DFT results

monoclinic AsOF (Cc); r2SCAN+D3(BJ); theoretical band gap 4.67 eV
cubic intermetallic Ti6IrBi (Pm-3), (001) in-plane biaxial strain of +1.5%, no out-of-plane cell relaxation; r2SCAN+SOC; density of states within about 0.2 eV of the Fermi level 1.009 states/eV per atom
hexagonal intermetallic SnCu (P6/mmm); DFT (PBEsol); volume 18.8 Å³ per atom; vs observed: SnCu (P63/mmc): volume 19.33 Å³/atom (diffraction)
trigonal ordered Sn0.25Si0.75 (P-3m1), under 4.5 GPa pressure; DFT (PBEsol) (remark: without LO-TO splitting); highest zone-center phonon 492 cm⁻¹
tetragonal Zn2SO (P-4m2); r2SCAN meta-GGA; highest zone-centre vibration of the computed cell 433.7 cm⁻¹
ScHfMo4 (F-43m); PET-MAD-S 1.6 (machine-learned potential); volume 18.1 Å³ per atom
monoclinic ordered Hf0.5Zr0.5O2 (P21/m); HSE06 hybrid DFT; theoretical smallest direct gap 6.139 eV
V3N (P6322), on the lattice of Co3N; DFT (PBEsol); density of states within about 0.2 eV of the Fermi level 0.983 states/eV per atom
orthorhombic intermetallic NbCoMo4 (Cmm2), +1.6% isotropic strain within the (001) plane; r2SCAN meta-GGA; volume 15.3 Å³ per atom
10H-silicon carbide (P3m1), (10-10) in-plane biaxial strain of +1%, no out-of-plane cell relaxation; DD-r2SCANH; theoretical smallest direct gap 4.447 eV; vs observed: unstrained SiC (cubic, F-43m): smallest direct gap 6.0 eV (300 K)
NaBaAgSnTe2S2 (C2); SCAN; theoretical band gap 1.56 eV
orthorhombic Hf2Nb2CN3 (Cmmm); GAM; volume 11.5 Å³ per atom
trigonal strontium iridium phosphide SrIr2P2 (P3221); r2SCAN meta-GGA; volume 18.6 Å³ per atom
monoclinic ordered Cs0.75Rb1.25Te (Pm); DFT (PBEsol); lowest optical phonon at the zone centre (negative if imaginary) 16.50 cm⁻¹
Ag5In (P2/m); r2SCAN meta-GGA (remark: doubtful); density of states within about 0.4 eV of the Fermi level 0.292 states/eV per atom
tetragonal yttrium iron gallium carbide YFe2Ga2C (P4/mmm), +1.5% isotropic strain within the (001) plane; SOGGA (remark: without LO-TO splitting); highest zone-center phonon 522 cm⁻¹
monoclinic intermetallic Ru2CuAl3 (P2/m); PBEsol+DMFT; largest lasting moment of a d shell in the paramagnet 0.058 μB; largest instantaneous moment of a d shell 1.351 μB; mass enhancement of the quasiparticles 1.079
cubic magnesium orthosilicate (Fd-3m), (110) in-plane biaxial strain of +3%, no out-of-plane cell relaxation; CAM-B3LYP; theoretical band gap 9.61 eV; vs observed: unstrained Mg2SiO4 (forsterite, Pnma): band gap 8.7 eV (300 K, normal-incidence specular reflectance)
orthorhombic ordered InP0.6As0.4 (Imm2); GFN1-xTB (tight binding) (remark: without LO-TO splitting); highest zone-center phonon 345 cm⁻¹
Ba4Po3Te (Pm-3m); DFT (PBEsol); volume 43.8 Å³ per atom
tetragonal Cs2GeCl5Br (I4mm); r2SCAN meta-GGA (remark: without LO-TO splitting); highest zone-center phonon 297 cm⁻¹
rhombohedral ordered Mg0.5Cd0.5S (R3m), under uniaxial strain of +0.5% in the [0001] direction; r2SCAN meta-GGA (remark: without LO-TO splitting); highest zone-center phonon 338 cm⁻¹
KNaYScSe4 (P2/m); AM05; mean electronic relative permittivity 6.308; long-wavelength refractive index (mean over directions) 2.512
Cu2SbAsS8 (C2); HSE06+D3(BJ); theoretical band gap 1.54 eV